First-principles data

| Formula | Space group | Case | Method | Remark | Result | measured |
|---|---|---|---|---|---|---|
| antifluorite Mg2Sn | Fm-3m | - | PW91 | - | average volume per atom 27 A^3/atom | volume 25.80 Å³/atom (diffraction) |
| Sn5MgO6 | P4mm | - | rev-vdW-DF2 | - | harmonic average of the effective mass of holes over crystal directions 1.343 mₑ | - |
| Co6VTa | P-6m2 | under 4 GPa | SevenNet-l3i5 (machine-learned potential) | - | average volume per atom 11 A^3/atom | - |
| Zn2PI | P3m1 | - | PBE+D3(BJ) | - | unit cell dimension a 4.043 Å; c-axis lattice parameter 7.144 Å; density 4.739 g/cc; ⟨dNN⟩ 2.408 Å | - |
| L12 SnPd3 | - | - | PET-OMAD-S (machine-learned potential) | - | longitudinal wave speed cL in a polycrystal 4.678 km/s; transverse sound velocity vt of the polycrystalline aggregate 2.340 km/s; θD^el 312.3 K | - |
| B2 cobalt monoaluminide | - | - | LDA | - | density of electronic states g(E) within roughly 0.2 eV on either side of the Fermi level 0.392 states/eV per atom; mean Fermi speed 3.082 10⁵ m/s; polycrystalline shear modulus in the Voigt-Reuss-Hill approximation 123.7 GPa; Hill-averaged Young's modulus 309.5 GPa; elastic constant C11 322.7 GPa; elastic constant C12 150.0 GPa | Young's modulus 294 GPa (B2) |
| Ag4SbAs | P4mm | - | optB88-vdW | - | calculated band gap Eg 0.0 eV | - |
| γ-cuprous bromide | F-43m | +2% uniaxial deformation along [111] | PBEsol | - | E(ε) − E(0) 0.909 meV per atom | - |
| hcp ruthenium metal | P6_3/mmc | - | PBEsol | - | density of electronic states g(E) within roughly 0.2 eV on either side of the Fermi level 0.795 states/eV per atom; mean Fermi speed 6.574 10⁵ m/s; polycrystalline shear modulus in the Voigt-Reuss-Hill approximation 219.7 GPa; Hill-averaged Young's modulus 544.0 GPa; elastic constant C11 631.1 GPa; elastic constant C12 196.4 GPa | shear modulus 170 GPa (hcp, 298 K, annealed), Young's modulus 430 GPa, C11 562.6 GPa (hcp, single crystal, 298 K, adiabatic), C12 187.8 GPa (hcp, single crystal, 298 K, adiabatic) |
| CdB4Ga | Pmmm | - | PET-MAD-S 1.6 (machine-learned potential) | - | average volume per atom 11 A^3/atom | - |
| Zn3MgTe4 | Amm2 | under biaxial strain of +1.5% in the (001) plane, other dimensions fixed | r²SCAN | - | E(ε) − E(0) 3.927 meV per atom; mean in-plane stress (negative in compression) 1.419 GPa | - |
| PbFe2HfO6 | R3 | - | PBE+U | - | magnetic moment 0.0 μ_B/atom | - |
| TeMoO6 | Pmm2 | - | PBEsol | doubtful | density of electronic states g(E) within roughly 0.2 eV on either side of the Fermi level 0.081 states/eV per atom | - |
| MnZnSeTe | Pm | - | PBE | - | density of electronic states g(E) within roughly 0.4 eV on either side of the Fermi level 0.359 states/eV per atom; largest atomic spin magnetic moment 4.404 μ_B | - |
| MoSe2 | - | sheet, -2% biaxial strain in its plane | r²SCAN | - | valence band maximum below the vacuum level 5.5 eV | - |
| AsTe | Fm-3m | -0.5% (001) biaxial strain | revTPSS | - | density of electronic states g(E) within roughly 0.2 eV on either side of the Fermi level 0.519 states/eV per atom; mean Fermi speed 15.22 10⁵ m/s; E(ε) − E(0) 0.638 meV per atom; mean in-plane stress (negative in compression) -0.786 GPa | - |
| M'-YTaO4 | P2/c | started as Pc | PBE | doubtful: it includes the strain energy of another functional's geometry | energy relative to the P2/c phase -0.01 meV per atom | - |
| ZrHfN2 | P4/mmm | -1% uniaxial deformation along [100] | SevenNet-0 (machine-learned potential) | - | E(ε) − E(0) 0.874 meV per atom; uniaxial tensile stress (negative in compression) -2.313 GPa | - |
| sphalerite-type cadmium(II) telluride | - | +1.2% uniaxial deformation along [111] | r²SCAN | - | average volume per atom 35 A^3/atom | unstrained CdTe (F-43m): volume 34.01 Å³/atom (diffraction) |
| NbMo2N3 | P-6 | - | r²SCAN | - | average volume per atom 11 A^3/atom | - |
| La2SSe2 | P-6m2 | -1.5% (10-10) biaxial strain | HSE06@PBE | - | calculated band gap Eg 2.2 eV | - |
| SnRbCsBr3I3 | C2 | - | HSE06@PBE | - | calculated lowest direct band-gap energy E_dir 1.383 eV | - |
| AlPt | R-3m | - | LDA | - | average volume per atom 14 A^3/atom | - |
| Al8P7As | Pmm2 | +1% uniaxial strain along [010] | PBE | - | harmonic average of the effective mass of holes over crystal directions 0.335 mₑ; E(ε) − E(0) 0.781 meV per atom; uniaxial tensile stress (negative in compression) 1.199 GPa | - |